Calculated properties

Formula & Symmetry & System & measured & Theory & Energy of formation [eV/atom] \\
\hline
Ba$_6$RuTe$_2$ & Fm$\bar{3}$m & - & - & r2SCAN+rVV10 & -0.69 \\
CaZr$_2$C$_2$O & P4/nmm & - & - & r2SCAN meta-GGA & -1.66 \\
CaSn$_2$Se$_5$ & Cmcm & - & - & r2SCAN+rVV10 & -0.82 \\
Cs$_8$Zn$_{11}$GeS$_{16}$ & P1 & - & - & r2SCAN meta-GGA & -1.11 \\
PtSi$_{15}$O$_{32}$ & C2 & - & - & r2SCAN0 & -2.74 \\
aluminum sulfide & R$\bar{3}$c & - & Al2S3 (P61): formation enthalpy -172.9 kcal/mol (298 K, combustion microbomb calorimetry) & r2SCAN meta-GGA & -1.21 \\
Mg19Sb13 & P2/m & - & - & r2SCAN+rVV10 & -0.38 \\
SnPBr & P4$_1$ & - & - & r2SCAN+rVV10 & -0.38 \\
Mg$_2$Ni$_3$Pt & Cmcm & - & - & r2SCAN meta-GGA & -0.35 \\
Ta$_3$Be$_2$Si & Fd$\bar{3}$m & - & - & r2SCAN meta-GGA & -0.26 \\
germanium disulfide & R$\bar{3}$m & - & GeS2 (P21/c): formation enthalpy -125 kJ/mol (at 298 K, by fluorine bomb calorimetry) & r2SCAN+rVV10 & -0.23 \\
Sc$_{28}$InAs$_{24}$Te$_8$ & P$\bar{3}$m1 & spin-unpolarized & - & r2SCAN+rVV10 & -1.50 \\